DFT results

Calculations on a neutral Ge vacancy (site 6 of 7) in Ge7Si3 (Cm) (30-atom cell, Si-rich) with DFT (r2SCAN) (remark: doubtful: it includes the strain energy of another functional's geometry) yield a formation energy of 2.91 eV. With HSE06@PBE, we obtain for BiNaSSe (#160) a theoretical direct gap Eg,dir of 2.057 eV. With DFT (PBEsol), we obtain for Cd2Zn3O5 (I-4m2) a theoretical electronic gap between occupied and empty levels of 0.000 eV. With DFT (r2SCAN), we obtain for a neutral missing H atom in KH2N (#11) (32-atom cell) a total spin magnetic moment of the cell of 1 μ_B. With DFT (PBEsol), we obtain for the (11-20) facet of Ni2CoSi6 (#164) (5.6 Å film) an E_surf of 1.74 J m-2. With DFT (PBE), we obtain for AgReO4 (silver(I) perrhenate) (#88) a heat of formation of -1.23 eV atom⁻¹. Experimentally, it has a formation enthalpy of -736.4 kJ/mol, or -1.272 eV per atom. With DFT (r2SCAN), we obtain for a (0001) film of Ba3GaN3 (about 8 Å thick (on the ordered crystal's own axes), with Sc for the outermost Ga) a theoretical VBM–CBM gap of 0.60 eV. Calculations on a neutral missing S atom (3-fold site) in WS3 (tungsten(VI) sulfide) (#74) (32-atom cell) with DFT (PBE) yield a density of states N(E) averaged over approximately EF ± 0.4 eV of 0.503 states/eV per atom. Calculations on the (1 1 0) facet of TiSiO4 (titanium orthosilicate) (#44) (14.6 Å film) with DFT (PBEsol) yield an electron affinity of 5.47 eV. Calculations on the (0 1 0) facet of IrTiO4 (#65) (9.8 Å film) with DFT (PBE) yield an electron work function of 5.82 eV. Calculations on a freestanding sheet of GeSb2S2Te2 (#160) (2 layers) with rev-vdW-DF2 yield a mean nearest-neighbour distance of 2.798 Å, a thickness excluding van der Waals radii of 23.45 Å and a mean spacing of neighbouring layers of 13.08 Å. With r2SCAN+rVV10, we obtain for a neutral Se vacancy (next to 3 Nb) in NbMoS2Se2 (P3m1) (24-atom cell) (remark: doubtful) a density of states N(E) averaged over approximately EF ± 0.4 eV of 0.213 states/eV per atom.